{"compound": "YAgOSe", "space_group": "No. 166", "method": "HISS", "me* [m_e]": 0.37}
{"compound": "Sc₆As₅Se", "space_group": "No. 12", "system": "Scᵢ[0] defect, supercell of 36 atoms", "method": "optB88-vdW", "near-Fermi-level density of states (DOS, window half-width ≈ 0.4 eV) [states/eV per atom]": 0.396}
{"compound": "V₃PtS₇Te", "space_group": "No. 160", "method": "r2SCAN", "net magnetization [Bohr magnetons per atom]": 0.3}
{"compound": "NiCu₈ (001)", "space_group": "No. 139", "system": "3.6-Å-thick slab", "method": "r2SCAN", "surface energy [J m-2]": 1.9}
{"compound": "Fe4Pt2Pd2Ni", "system": "(100) film, about 11 Å thick (on the ordered crystal's own axes), with Co for the outermost Pd", "method": "PBEsol", "near-Fermi-level density of states (DOS, window half-width ≈ 0.2 eV) [states/eV per atom]": 0.891, "spin polarization ratio near the Fermi energy [%]": -58.62, "maximum local spin moment [μB]": 2.965}
{"compound": "CaNi2Cu4", "space_group": "I4/mmm", "system": "(101) surface, 11.3 Å film", "method": "vdW-DF-cx", "near-Fermi-level density of states (DOS, window half-width ≈ 0.2 eV) [states/eV per atom]": 0.530}
{"compound": "stibnite Sb2S3", "space_group": "Pnma", "system": "Na substituting for Sb (3-fold site), 1 in 16", "method": "HISS", "theoretical maximum bandgap in the neighbourhood of the Fermi energy [eV]": 1.669, "theoretical electronic gap between occupied and empty levels [eV]": 0.019, "lab value": "undoped Sb2S3 (orthorhombic stibnite, Pnma): band gap 1.7 eV (single crystal, optical absorption)"}
{"compound": "HfTa2SiGe", "space_group": "Pmc21", "method": "MS2", "near-Fermi-level density of states (DOS, window half-width ≈ 0.4 eV) [states/eV per atom]": 0.315}
{"compound": "LaAlPb₂", "space_group": "No. 164", "method": "HSE06", "formation enthalpy [eV/atom]": -0.3}
{"compound": "Ti₂Se₃", "space_group": "No. 167", "method": "PBEsol", "remark": "without LO-TO splitting", "top zone-centre optical mode [cm⁻¹]": 310}
{"compound": "KAuBr₆", "space_group": "No. 2", "system": "Vac_K[0] defect, supercell of 32 atoms", "method": "r2SCAN", "average nearest-neighbor outward relaxation at the defect site [angstrom]": -0.001, "largest host-atom relaxation distance [angstrom]": 0.189}
{"compound": "SnGeO₃", "space_group": "No. 14", "system": "free-standing 2D crystal, 2-layer slab", "method": "LDA", "me* [m_e]": 0.63}